First-principles data

DFT (LDA) run on rutile titania (remark: without LO-TO splitting) finished: highest optical phonon frequency at Γ = 816 cm-1; vs measured: highest zone-centre phonon = 828 cm⁻¹ (300 K, polarised Raman)
PBE+D3(BJ) run on potassium hexachloroniobate(V) [F-43m], (001) in-plane biaxial strain of +1.6% (remark: without LO-TO splitting) finished: highest optical phonon frequency at Γ = 361 cm-1
rigid-ion Morse (force field) run on Ba2TiSnO6 [Fm-3m], (001) in-plane biaxial strain of -2.4% (remark: without LO-TO splitting) finished: highest optical phonon frequency at Γ = 842 cm-1
DFT-PBE run on KBiSn2O6 [C2/m] (remark: without LO-TO splitting) finished: highest optical phonon frequency at Γ = 691 cm-1
MACE-MPA-0 (machine-learned potential) run on RbAg3O2 [P-3m1] (remark: without LO-TO splitting) finished: highest optical phonon frequency at Γ = 501 cm-1
DFT-PBEsol run on InSc2F9 [Cmmm] (remark: without LO-TO splitting) finished: highest optical phonon frequency at Γ = 626 cm-1
LAK run on cadmium(II) oxide [F-43m], (001) in-plane biaxial strain of -1.5% (remark: doubtful: the differences between the cells may be largely numerical noise or rounding; without LO-TO splitting) finished: highest optical phonon frequency at Γ = 349 cm-1; vs measured: unstrained CdO (rocksalt, Fm-3m): highest zone-centre phonon = 262 cm⁻¹ (infrared measurements)
PET-OMat-S (machine-learned potential) run on PbGe15 [P3m1] (remark: without LO-TO splitting) finished: highest optical phonon frequency at Γ = 270 cm-1
PET-OMat-S (machine-learned potential) run on ordered Cd0.5Zn0.5O [Pmc21], +2.25% equibiaxial strain in (010), other strain components zero (remark: without LO-TO splitting) finished: highest optical phonon frequency at Γ = 467 cm-1
SevenNet-l3i5 (machine-learned potential) run on ordered PtGe0.5Si0.5 [P4/mmm], at the lattice parameters of Ru2GeSi (remark: without LO-TO splitting) finished: highest optical phonon frequency at Γ = 253 cm-1
PET-OMat-S (machine-learned potential) run on Ga5PAsSb3 [R3m] (remark: without LO-TO splitting) finished: highest optical phonon frequency at Γ = 327 cm-1
MACE-MPA-0 (machine-learned potential) run on Rb4VS4 [P-43m] (remark: without LO-TO splitting) finished: highest optical phonon frequency at Γ = 350 cm-1